Simulation summary

Compound, Space group, Case, Functional, Remark, Result, expt.
ordered Cs₀.₅K₀.₅LiSnS₂, Cm, -, HSE06, -, cell volume per atom 29.3 A^3/atom, -
Sc₂PBi, P6₃/mmc, biaxially strained by +1.5% in the (11-20) plane, LDA, doubtful: it relaxed to a cell whose proportions differ from the given one's by over 8%, cell volume per atom 21.4 A^3/atom, -
AgCuF₆, P312, -, SCAN+rVV10, -, magnetic moment 0.00 μ_B/atom, -
Sr3CaO8, P2, -, mTASK, -, effective mass of electrons 1.31 m0, -
ordered Ga₀.₅Al₀.₅BP₂, Amm2, biaxially strained by -3% in the (001) plane, PET-MAD-S 1.6 (machine-learned potential), -, cell volume per atom 15.0 A^3/atom, -
WCo₂Cu, I4/mmm, -, HISS, "doubtful: a missing or small moment may come from starting with too little spin, or none", cell volume per atom 11.4 A^3/atom, -
Bi₂GeSb₂Te₇, P-3m1, -, r2SCAN, -, reciprocal of the direction-averaged inverse hole effective mass 0.123 m0, -
Ir₃Zn, I4/mmm, -, r2SCAN-L, -, density of states within about 0.2 eV of the Fermi energy 0.578 states/eV per atom; average vF 4.480 10⁵ m/s, -
PbHg₄Se₂Te₃, R3m, -, r2SCAN, without LO-TO splitting, highest optical phonon frequency at Γ 152 cm^-1, -
Cs₂BaMnBr₆, P-3m1, -, LDA, -, maximum site-projected spin moment 4.272 μB, -
Ag2O3, Fdd2, -, r2SCAN, -, calculated bandgap energy 0.71 eV, -
NiAuIn, Imma, "+3% uniaxial strain along [010], other dimensions held", HSE06, -, lowest zone-centre optic mode frequency (negative when imaginary) 30.18 cm^-1, -
Pb₄CdSe₅, I4/m, -, r2SCAN, -, formation energy per atom -0.67 eV atom⁻¹, -
Rb₃SeO₄H, P-43m, -, LDA, -, lowest zone-centre optic mode frequency (negative when imaginary) 37.76 cm^-1; average ε∞ 2.765; n∞ (orientational average) 1.663; birefringence (ne − no) 0.000, -
Ba₂LiO₂Br, R-3m, -, SevenNet-0 (machine-learned potential), without LO-TO splitting, highest optical phonon frequency at Γ 705 cm^-1, -
HfCuSiP, P4/nmm, -, PBEsol, -, lowest zone-centre optic mode frequency (negative when imaginary) 94.10 cm^-1; phonon resistivity ρph perpendicular to c at room temperature 11.25 μΩ-cm; c-axis electron-phonon resistivity at room temperature 35.98 μΩ-cm; electron-phonon interaction constant lambda 0.155; 300 K electron mean free path 21.38 nm, -
HgZn₅Te₆, P3m1, -, Stillinger-Weber (force field), -, cell volume per atom 29.2 A^3/atom, -
AuIn3Sb2Te2, P-4m2, -, SevenNet-0 (machine-learned potential), -, formation energy per atom -0.20 eV atom⁻¹, -
Ba₂N₂Cl, C2/c, -, HSE06, "doubtful: a missing or small moment may come from starting with too little spin, or none", density of states within about 0.4 eV of the Fermi energy 0.163 states/eV per atom, -
Pd₅AgSi, P4/mmm, -, r2SCAN+SOC, -, formation energy per atom -0.36 eV atom⁻¹, -
CoSi, Immm, -, HSE06, -, cell volume per atom 11.1 A^3/atom, -
NaAlSnTeSe₃, P1, at p = 6 GPa, PBEsol, without LO-TO splitting, highest optical phonon frequency at Γ 398 cm^-1, -
ordered Cs₀.₇₅Rb₁.₂₅S, Pm, -, HLE16, -, average ε∞ 2.847; n∞ (orientational average) 1.687, -
Mg2VO4, C2/m, -, HSE12, -, calculated bandgap energy 3.98 eV, -
MnTa₂O₆, C2/m, in the unit cell of MnV₂O₆, r2SCAN50, -, magnetic moment 0.56 μ_B/atom, -
Ca₂Co₄Si₂GeSb, Amm2, -, PBEsol, -, density of states within about 0.4 eV of the Fermi energy 0.605 states/eV per atom; polycrystalline shear modulus in the Voigt-Reuss-Hill approximation 65.92 GPa; Young's modulus (Voigt–Reuss–Hill average) 164.6 GPa; highest zone-center phonon frequency of the computed cell 401.6 cm^-1; formation energy referenced to the I4mm phases of CaCo₂SiGe and CaCo₂SiSb 9.275 meV/atom; ν_VRH 0.248, -
TaCu, P4/nmm, -, HSE06, -, formation energy per atom 0.18 eV atom⁻¹, -
Ba₃SrTa₂O₉, P-3m1, -, r2SCAN, -, lowest zone-centre optic mode frequency (negative when imaginary) -88.58 cm^-1; average ε∞ 4.096; n∞ (orientational average) 2.024; birefringence (ne − no) -0.055, -
Mg₂Lu₂Zr, I4/mmm, -, rev-vdW-DF2, -, density of states within about 0.2 eV of the Fermi energy 0.818 states/eV per atom, -
MgTa₂O₆, Amm2, -, HISS, -, cell volume per atom 17.0 A^3/atom, MgTa2O6 (P42/mnm): volume 11.38 Å³/atom (diffraction)
PtAgCu₃, Cm, -, PET-OMat-S (machine-learned potential), -, cell volume per atom 13.9 A^3/atom, -
Fr₄AuBr₃, Cmmm, -, PET-MAD-S 1.6 (machine-learned potential), -, B0 12 GPa, -